According to PBE, hexagonal zinc selenide ((10-10) biaxial strain, ε = +1.2%) (remark: without LO-TO splitting) has a highest zone-center phonon of 195 cm⁻¹. As measured, unstrained ZnSe (zinc blende, F-43m) has a highest zone-centre phonon of 205 cm⁻¹ (powder, 300 K, Raman scattering).
At the PBEsol level, Na in Im-3m shows a density of states within about 0.2 eV of the Fermi level of 0.457 states/eV per atom, a mean Fermi velocity of 10.71 10⁵ m/s, a shear modulus (Hill average) of 2.82 GPa, a Young's modulus (Hill average) of 7.55 GPa, an elastic constant C11 of 8.83 GPa and an elastic constant C12 of 7.38 GPa. When it is measured, the shear modulus is 2.53 GPa, the Young's modulus is 6.8 GPa (bcc, 298 K), the C11 is 7.3 GPa (300 K) and the C12 is 6.25 GPa (single crystal, 298 K).